Task: estimate the PET-OMAD-S (machine-learned potential) result for PtCoO2 (#166).
Answer: volume 10.1 Å3/atom

Q: What does r²SCAN+rVV10 give for TaNiCu4 (F-43m)?
A: The volume is 12.2 Å3/atom.

Q: What does DFT (PBEsol) give for Li3Ti3Ir3Sn2Si (#44)?
A: The volume is 14.5 Å3/atom.

Q: What does hybrid DFT (HSE06) give for BaScSiF (P4/nmm) (-1.5% biaxial strain in the (100) plane)?
A: The volume is 24.7 Å3/atom.

Q: What does DFT (PBEsol) give for Sc2PBi (P63/mmc)?
A: The volume is 21.7 Å3/atom.

Q: What does DFT-LDA give for Cs2ScAlTe4 (#5) (biaxially strained by +2% in the (001) plane)?
A: The volume is 39.6 Å3/atom.

Q: What does SevenNet-l3i5 (machine-learned potential) give for In4Co (#139)?
A: The volume is 22.8 Å3/atom.

Q: What does DFT (PBEsol) give for Cu2In (C2/c) (+2.4% biaxial strain in the (010) plane)?
A: The volume is 14.9 Å3/atom.

Task: estimate the DFT (PBEsol) result for ZnGa2SeSTe2 (#1) (biaxially strained by -1% in the (100) plane).
Answer: volume 25.5 Å3/atom

Q: What does AM05 give for Cd5ZnS2Te4 (#156)?
A: The volume is 29.8 Å3/atom.

Task: estimate the vdW-DF2 result for Ni2AgZn (P4/mmm) (at 6 GPa).
Answer: volume 13.7 Å3/atom

Task: estimate the r²SCAN+D3(BJ) result for Te4O9 (R-3).
Answer: volume 14.1 Å3/atom
Experiment gives Te4O9 (R-3) a volume of 13.97 Å³/atom (diffraction).

Q: What does WC give for CaF2-type chromium(IV) oxide?
A: The volume is 8.4 Å3/atom.
Measurements on CrO2 (P42/mnm) find a volume of 9.50 Å³/atom (diffraction).

Q: What does SevenNet-0+D3(BJ) (machine-learned potential) give for Y2SiMoO8 (#82) (biaxially strained by +1.2% in the (001) plane)?
A: The volume is 11.9 Å3/atom.

Q: What does DFT-LDA give for Cd2Zn4S5Se (R3m)?
A: The volume is 21.0 Å3/atom.

Q: What does DFT (PBEsol) give for V3Cr (#225)?
A: The volume is 12.4 Å3/atom.

Task: estimate the PET-OMAD-S (machine-learned potential) result for AlB3N4 (#215).
Answer: volume 7.0 Å3/atom

Task: estimate the r²SCAN-L result for ScHfN (#187).
Answer: volume 15.4 Å3/atom

Q: What does DFT (PBEsol) give for chalcopyrite cadmium germanium diphosphide (biaxially strained by -3% in the (110) plane)?
A: The volume is 21.3 Å3/atom.
Measurements on unstrained CdGeP2 (I-42d) find a volume of 22.15 Å³/atom (diffraction).

Q: What does rVV10 give for LaFClI (#160) (biaxially strained by -1.5% in the (0001) plane)?
A: The volume is 27.2 Å3/atom.

Task: estimate the DFT (r2SCAN) result for Rb2K2BeAsP (#160).
Answer: volume 35.5 Å3/atom

Q: What does DFT (PBEsol) give for Y2NBi (#129) (biaxially strained by -2% in the (110) plane)?
A: The volume is 21.9 Å3/atom.

Q: What does HSE12 give for LaOH (F-43m)?
A: The volume is 15.0 Å3/atom.

Task: estimate the OFR2 result for HfSiO4 (I41/amd) (+1% biaxial strain in the (100) plane).
Answer: volume 10.8 Å3/atom
In the lab, unstrained HfSiO4 (I41/amd) shows a volume of 10.73 Å³/atom (diffraction).

Q: What does HISS give for 8H-zinc(II) sulfide (#186)?
A: The volume is 19.6 Å3/atom.
As measured, it has a volume of 19.71 Å³/atom (8-layer polytype, diffraction).

Task: estimate the DFT (r2SCAN) result for ordered Sr0.5Ca0.5Br (#166) (under uniaxial strain of +1.5% in the [1-100] direction).
Answer: volume 40.7 Å3/atom

Q: What does DFT (PBEsol) give for Au2HgSnSSe3 (Cm)?
A: The volume is 25.8 Å3/atom.

Q: What does DFT (PBEsol) give for AgSnSb (#216) (under uniaxial strain of +1.5% in the [001] direction)?
A: The volume is 25.5 Å3/atom.

Task: estimate the hybrid DFT (HSE06) result for beta1-Cu3Al (Fm-3m) (-0.75% uniaxial strain along [111]).
Answer: volume 12.5 Å3/atom

Q: What does r²SCAN+D4 give for wurtzite gallium monophosphide (#186) (at 2 GPa)?
A: The volume is 19.6 Å3/atom.
Measurements on GaP (F-43m) at ambient pressure find a volume of 20.24 Å³/atom (diffraction).

Q: What does DFT (PBEsol) give for wurtzite CdTe (P63mc) (-0.75% biaxial strain in the (11-20) plane)?
A: The volume is 34.1 Å3/atom.
Measurements on unstrained CdTe (F-43m) find a volume of 34.01 Å³/atom (diffraction).

Q: What does vdW-DF2 give for Zr2WV3 (#166)?
A: The volume is 18.0 Å3/atom.